With QSGW with the vertex, we obtain for triclinic ruthenium tetraphosphide (using the r²SCAN-relaxed structure) a calculated energy gap of 1.71 eV. As measured, it has a band gap of 0.64 eV (h, triclinic, powder, 400 to 550 K, thermal gap, twice the resistivity activation energy, resistivity vs temperature).
With DFT-HSE06, we obtain for Th$_{3}$N$_{4}$ (thorium(IV) nitride) (space group R-3m) an a-axis length of 3.856 angstrom and a c of 27.387 angstrom. When Th3N4 (R-3m) is measured, a = 3.875, c = 27.39 Å.
Calculations on ZrB$_{12}$ (zirconium dodecaboride) (space group Fm-3m) with r2SCANh yield a volume of 7.7 Å³/atom. Measurements on it find a volume of 7.81 Å³/atom (140 K, diffraction).
Calculations on ErAu (space group Pm-3m) with DFT-PBEsol yield a volume of 21.6 Å³/atom. When it is measured, the volume is 22.08 Å³/atom (diffraction).
Calculations on niobium iron antimonide half-Heusler with r2SCAN+D3 yield a modulus of elasticity in shear (isotropic) of 92.7 GPa, an orientation-averaged Young's modulus of 238 GPa, an isotropic Poisson ratio ν of 0.286, a second-order elastic constant C$_{11}$ of 355 GPa, a second-order elastic constant C$_{12}$ of 101 GPa and a second-order elastic constant C$_{13}$ of 101 GPa.
Calculations on Sc5Pb3 (space group P63/mcm) with optB86b-vdW yield an a-axis length of 8.484 angstrom and a c of 6.128 angstrom. Experimentally, it has a = 8.467, c = 6.158 Å (diffraction).
With OFR2, we obtain for rock-salt calcium telluride (space group Fm-3m) a modulus of elasticity in shear (isotropic) of 26.8 GPa, an orientation-averaged Young's modulus of 66.2 GPa, an isotropic Poisson ratio ν of 0.236, a second-order elastic constant C$_{11}$ of 96.1 GPa, a second-order elastic constant C$_{12}$ of 14.5 GPa and a second-order elastic constant C$_{13}$ of 14.5 GPa.
With DFT-PBEsol, we obtain for hardystonite (ZnCa$_{2}$Si$_{2}$O$_{7}$) a low-frequency dielectric constant of 12.1. As measured, ZnCa2Si2O7 (P-421m) has a static permittivity of 11 (polycrystal, microwave measurement).
Calculations on orthorhombic praseodymium scandate with vdW-DF3-opt2 yield an a-axis length of 5.804 angstrom, a lattice parameter b of 8.030 angstrom and a c of 5.604 angstrom. As measured, it has a = 5.78, b = 8.024, c = 5.607 Å (orthorhombic perovskite, Pnma setting, powder X-ray diffraction, on the paper's own axes).
Calculations on rock-salt lanthanum monotelluride with rev-vdW-DF2 yield a modulus of elasticity in shear (isotropic) of 22.8 GPa, an orientation-averaged Young's modulus of 60.5 GPa, an isotropic Poisson ratio ν of 0.329, a second-order elastic constant C$_{11}$ of 154 GPa, a second-order elastic constant C$_{12}$ of 11.4 GPa and a second-order elastic constant C$_{13}$ of 11.4 GPa.
With revPBE, we obtain for O'3-NaNiO2 (space group C2/m) a modulus of elasticity in shear (isotropic) of 58.7 GPa, an orientation-averaged Young's modulus of 146 GPa, an isotropic Poisson ratio ν of 0.244, a second-order elastic constant C$_{11}$ of 125 GPa, a second-order elastic constant C$_{12}$ of 72.7 GPa and a second-order elastic constant C$_{13}$ of 43.1 GPa.
Calculations on sillenite-type Bi$_{12}$GeO$_{20}$ with optB88-vdW yield an a-axis length of 10.229 angstrom. Experimentally, Bi12GeO20 (I23) has a = 10.146 Å (single crystal).